* Cd2Hg4S3Se3 in P3m1: PET-MAD-S 1.6+D3(BJ) (machine-learned potential) volume 27.2 Å3/atom
* NbSe2Cl2, sheet, +2% uniaxial strain in its plane, at right angles to a shortest lattice vector: PBEsol+DMFT maximum PM-phase persistent d-shell moment 0.022 μ_B, max. instantaneous d moment 1.579 μ_B
* 1T-Sc2CCl2: rVV10 unit-cell parameter a 3.452 Å, lattice parameter c 8.859 Å, D_calc 3.140 g/cc, average nearest-neighbor distance 2.448 Å; vs measured: a = 3.4, c = 8.858 Å (Ta2S2C type, X-ray diffraction)
* LaScH2ClI3 in P3m1: MACE-MPA-0+D3(BJ) (machine-learned potential) lowest optical-branch frequency at the BZ center (negative for an imaginary mode) 15.49 cm^-1
* Pd4PtTe in C2/m: MGGAC DOS near EF (about ±0.2 eV) 0.737 states/eV per atom
* Hf2BAs in Cmcm: SCAN+rVV10 (remark: doubtful: it includes the strain energy of another functional's geometry) E_form -0.78 eV atom⁻¹
* CaScIrPt in Amm2: MACE-MPA-0 (machine-learned potential) (remark: doubtful: it relaxed to a cell whose proportions differ from the given one's by over 8%) E_form -0.67 eV atom⁻¹
* VAu2 in Immm: PET-OMat-S (machine-learned potential) (remark: not the ground state; doubtful: it relaxed to a cell whose proportions differ from the given one's by over 8%) volume 16.8 Å3/atom; vs measured: VAu2 (Cmcm): volume = 15.93 Å³/atom (diffraction)